Simulation summary

Zn2SeS [P-4m2, tetragonal] was studied in PBEsol, where its V/N equals 20.7 Å³/atom. face-centered cubic Ag was studied in SCC-DFTB (tight binding), where its V/N equals 19.3 Å³/atom. As measured, it has a volume of 16.87 Å³/atom (diffraction). Within PBEsol, ZrGeO4 [I41/a] is found to have a V/N of 10.4 Å³/atom. As measured, it has a volume of 10.41 Å³/atom (diffraction). Within PET-MAD-S 1.6 (machine-learned potential), NbMo2 [P-3m1, trigonal] is found to have a V/N of 17.0 Å³/atom. Within PBEsol, WMo2 [Fmmm, orthorhombic] is found to have a V/N of 15.4 Å³/atom. Mn3FeCo4P4 [Pm, monoclinic] was studied in PBEsol, where its V/N equals 10.7 Å³/atom. Within PBE, Cr2MoO9 [Cmmm] is found to have a V/N of 13.7 Å³/atom. Within PET-OMAD-S (machine-learned potential), sphalerite ZnSe is found to have a V/N of 22.4 Å³/atom. Experiment gives ZnSe (F-43m) a volume of 22.55 Å³/atom (diffraction).